With r2SCAN, we obtain for monoclinic CuBF5 (C2/c) an average self-force constant of Cu of 233 N/m, an average self-force constant of B of 578 N/m and an average self-force constant of F of 210 N/m.

Calculations on MnSr2Si2O7 melilite (for T = 300 K) with r²SCAN+U yield a cubic force at classical thermal amplitudes (% of harmonic) of 15, a percent of heat-carrying phonon scattering due to four-phonon processes of 15 and a tunnelling contribution as a percentage of thermal conductivity of 27.

Calculations on hexagonal ordered TiSb0.5P0.5 (P6_3/mmc) with r2SCAN yield a density of states at the Fermi level with spin-orbit coupling of 0.34 per eV per atom.

With r2SCAN, we obtain for double perovskite IrLa2NaO6 (for T = 600 K) a median phonon mean free path for heat conduction of 12 nm, a median speed of heat-carrying phonons of 2.5 km/s and a τ_median of heat-conducting phonons of 5.0 ps.

Calculations on triclinic AuGd3O6 (P-1) (for T = 300 K) with r2SCAN yield a phononic part of the thermal conductivity of 6.3 W/(m·K), an isotopically pure κph of 6.3 W/(m·K), a κL at 100 nm grain size of 3.4 W/(m·K), a lattice thermal diffusivity of 2.6 mm²/s, a CV of 2.40 MJ/(m³ K) and a heat-capacity-weighted anharmonic linewidth (% of frequency) of 3.5.

With r²SCAN + SOC, we obtain for p-type carriers in rhombohedral InZn2SbO6 (R3) a 900 K Seebeck coefficient when doped to 1e+18 carriers per cubic centimeter of 878 uV/K, a 900 K Seebeck coefficient when doped to 1e+19 carriers per cubic centimeter of 680 uV/K, a 900 K Seebeck coefficient when doped to 1e+20 carriers per cubic centimeter of 482 uV/K and a 900 K Seebeck coefficient when doped to 1e+21 carriers per cubic centimeter of 284 uV/K.

Calculations on orthorhombic K3ZnNO3Cl4 (Pnma) with r2SCAN yield an average self-force constant of K of 29 N/m, an average self-force constant of Zn of 135 N/m, an average self-force constant of N of 945 N/m, an average self-force constant of Cl of 59 N/m and an average self-force constant of O of 375 N/m.

With HSE06, we obtain for triclinic CoSO4F (P-1) a clamped-ion dielectric permittivity ε(∞) of 3.53, a n of 1.88, an optical birefringence of 0.121, a normal-incidence reflectance below the band gap of 0.093 and an electronic part of the polarisability (αel) of 9.18 Å³ per formula unit.

Calculations on N 1s core electrons in triclinic C14H18Ag2I4N2 (P-1) (reference: TiN, in space group 225) with r2SCAN yield a BE relative to the VBM of 401.04 eV, a BE shift of 3.87 eV, an initial-state component of the XPS chemical shift of 2.04 eV and a screening contribution to ΔEB of 1.82 eV.

Calculations on InCr3S5 (C2/m) with r2SCAN yield a distance between the nearest chromium and sulfur atoms of 2.35 angstrom and a distance between the nearest indium and sulfur atoms of 3.02 angstrom.

With r2SCAN, we obtain for monoclinic Sc2BaF8 (C2/m) a per-axis rms displacement of Ba atoms from equilibrium at 298 K of 0.081 angstrom, a per-axis rms displacement of Sc atoms from equilibrium at 298 K of 0.072 angstrom and a per-axis rms displacement of F atoms from equilibrium at 298 K of 0.097 angstrom.

Calculations on B8 BaO with HSE06 yield a clamped-ion dielectric permittivity ε(∞) of 3.89, a n of 1.97, an optical birefringence of 0.040, a normal-incidence reflectance below the band gap of 0.107 and an electronic part of the polarisability (αel) of 4.81 Å³ per formula unit. Experimentally, BaO (Fm-3m) has an electronic permittivity of 3.83 and a refractive index of 1.98 (at 589.3 nm, 293 K).